DFT results

At the HSE06 hybrid DFT level, hexagonal ZnS shows an elastic constant C33 of 143.1 GPa, an elastic constant C44 of 29.00 GPa, a Poisson's ratio (Hill average) of 0.302, a longitudinal speed of sound in a polycrystal of 5.448 km/s, a transverse speed of sound in a polycrystal of 2.901 km/s and an elastic Debye temperature of 355.6 K. As measured, it has a C33 of 140 GPa (single crystal, ultrasonic), a C44 of 28.6 GPa and a Poisson's ratio of 0.31 (single crystal). As measured, ZnS (phase not stated) has a Debye temperature of 336 K (from elastic constants extrapolated to 0 K). As measured, ZnS (sphalerite, F-43m) has a longitudinal speed of sound of 5.31 km/s and a transverse speed of sound of 2.56 km/s. According to BEEF-vdW, tetragonal ordered RbSr0.5Ca0.5As [No. 115] has an elastic constant C33 of 31.27 GPa, an elastic constant C44 of 5.44 GPa, a Poisson's ratio (Hill average) of 0.288, a longitudinal speed of sound in a polycrystal of 3.128 km/s, a transverse speed of sound in a polycrystal of 1.707 km/s and an elastic Debye temperature of 167.4 K. At the DFT-LDA level, 1T-HfTe2 [P-3m1] shows an elastic constant C33 of 65.86 GPa, an elastic constant C44 of 25.24 GPa and a Poisson's ratio (Hill average) of 0.210. At the r2SCAN meta-GGA level, AlB2-type NbB2 shows an elastic constant C33 of 443.8 GPa, an elastic constant C44 of 224.6 GPa, a Poisson's ratio (Hill average) of 0.212, a longitudinal speed of sound in a polycrystal of 9.175 km/s, a transverse speed of sound in a polycrystal of 5.548 km/s and an elastic Debye temperature of 870.3 K. As measured, it has a Debye temperature of 617 K (calorimetric, low temperature, acoustic modes only convention, low-temperature heat capacity). At the optB88-vdW level, trigonal PtTaSe4 [No. 164] (1/1 superlattice) shows an elastic constant C33 of 42.14 GPa, an elastic constant C44 of 12.66 GPa and a Poisson's ratio (Hill average) of 0.268. At the DFT-LDA level, AlB2-type ZrB2 [No. 191] shows an elastic constant C33 of 487.6 GPa, an elastic constant C44 of 276.6 GPa, a Poisson's ratio (Hill average) of 0.136, a longitudinal speed of sound in a polycrystal of 9.774 km/s, a transverse speed of sound in a polycrystal of 6.344 km/s and an elastic Debye temperature of 964.9 K. As measured, it has a C33 of 436 GPa (single crystal, 300 K, rectangular parallelepiped resonance), a C44 of 247.5 GPa (single crystal, 300 K), a Poisson's ratio of 0.11 (polycrystal) and a Debye temperature of 910 K. At the r2SCAN meta-GGA level, tetragonal FeLaGe [No. 129] shows an elastic constant C33 of 64.68 GPa, an elastic constant C44 of 18.95 GPa, a Poisson's ratio (Hill average) of 0.269, a longitudinal speed of sound in a polycrystal of 3.935 km/s, a transverse speed of sound in a polycrystal of 2.214 km/s and an elastic Debye temperature of 267.4 K. According to DFT (PBEsol), Sc4SbAsS2 [R-3m] (1 + 1 superlattice) has an elastic constant C33 of 150.3 GPa, an elastic constant C44 of 77.94 GPa, a Poisson's ratio (Hill average) of 0.245, a longitudinal speed of sound in a polycrystal of 5.990 km/s, a transverse speed of sound in a polycrystal of 3.480 km/s and an elastic Debye temperature of 427.7 K. According to DFT (PBEsol), trigonal CuNi3Ca2Si2 [No. 156] has an elastic constant C33 of 116.8 GPa, an elastic constant C44 of 23.30 GPa, a Poisson's ratio (Hill average) of 0.276, a longitudinal speed of sound in a polycrystal of 5.541 km/s, a transverse speed of sound in a polycrystal of 3.081 km/s and an elastic Debye temperature of 399.8 K. At the DFT (PBEsol) level, tetragonal Zr2Si [No. 129] shows an elastic constant C33 of 294.1 GPa, an elastic constant C44 of 75.21 GPa, a Poisson's ratio (Hill average) of 0.278, a longitudinal speed of sound in a polycrystal of 5.964 km/s, a transverse speed of sound in a polycrystal of 3.305 km/s and an elastic Debye temperature of 410.6 K. At the HSE06 hybrid DFT level, tetragonal AlWMoNb [No. 123] (1/1 superlattice) shows an elastic constant C33 of 237.4 GPa, an elastic constant C44 of 144.9 GPa, a Poisson's ratio (Hill average) of 0.348, a longitudinal speed of sound in a polycrystal of 5.525 km/s, a transverse speed of sound in a polycrystal of 2.670 km/s and an elastic Debye temperature of 355.4 K. According to HSE06 hybrid DFT, tetragonal PbSnCa2AsP [No. 99] (1/1 superlattice) has an elastic constant C33 of 84.21 GPa, an elastic constant C44 of 22.31 GPa, a Poisson's ratio (Hill average) of 0.263, a longitudinal speed of sound in a polycrystal of 3.903 km/s, a transverse speed of sound in a polycrystal of 2.215 km/s and an elastic Debye temperature of 243.4 K. At the DFT (PBEsol) level, trigonal K6OS2 [No. 164] shows an elastic constant C33 of 39.79 GPa, an elastic constant C44 of 14.60 GPa, a highest zone-centre vibration of the computed cell of 317.8 cm⁻¹, a median energy of the optical transitions of 5.779 eV, a Poisson's ratio (Hill average) of 0.249 and a longitudinal speed of sound in a polycrystal of 4.272 km/s. At the HSE06 hybrid DFT level, tetragonal CaGeN [No. 129] shows an elastic constant C33 of 287.2 GPa, an elastic constant C44 of 56.30 GPa, a Poisson's ratio (Hill average) of 0.238, a longitudinal speed of sound in a polycrystal of 6.092 km/s, a transverse speed of sound in a polycrystal of 3.571 km/s and an elastic Debye temperature of 469.4 K. According to DFT (PBEsol), hexagonal GaZnTi [No. 194] has an elastic constant C33 of 206.7 GPa, an elastic constant C44 of 95.84 GPa, a Poisson's ratio (Hill average) of 0.218, a longitudinal speed of sound in a polycrystal of 5.925 km/s, a transverse speed of sound in a polycrystal of 3.556 km/s and an elastic Debye temperature of 477.0 K. According to r2SCAN meta-GGA, AlB2-type LuB2 has an elastic constant C33 of 368.2 GPa, an elastic constant C44 of 184.6 GPa, a Poisson's ratio (Hill average) of 0.123, a longitudinal speed of sound in a polycrystal of 6.610 km/s, a transverse speed of sound in a polycrystal of 4.333 km/s and an elastic Debye temperature of 633.3 K. According to DFT (PBEsol), hexagonal CuNiNa2As2 [No. 187] has an elastic constant C33 of 40.32 GPa, an elastic constant C44 of 15.95 GPa, a Poisson's ratio (Hill average) of 0.299, a longitudinal speed of sound in a polycrystal of 4.214 km/s, a transverse speed of sound in a polycrystal of 2.257 km/s and an elastic Debye temperature of 277.9 K. According to rev-vdW-DF2, 1T-PtSe2 [P-3m1] has an elastic constant C33 of 45.02 GPa, an elastic constant C44 of 35.85 GPa and a Poisson's ratio (Hill average) of 0.242. As measured, PtSe2 (layered, P-3m1) has a C33 of 31.8 GPa (film, low-frequency Raman and coherent phonon spectroscopy). At the DFT (PBEsol) level, hexagonal ordered NbIrSi0.5Ge0.5 [No. 187] shows an elastic constant C33 of 431.9 GPa, an elastic constant C44 of 102.8 GPa, a highest zone-centre vibration of the computed cell of 357.4 cm⁻¹, a Poisson's ratio (Hill average) of 0.312, a longitudinal speed of sound in a polycrystal of 5.637 km/s and a transverse speed of sound in a polycrystal of 2.944 km/s.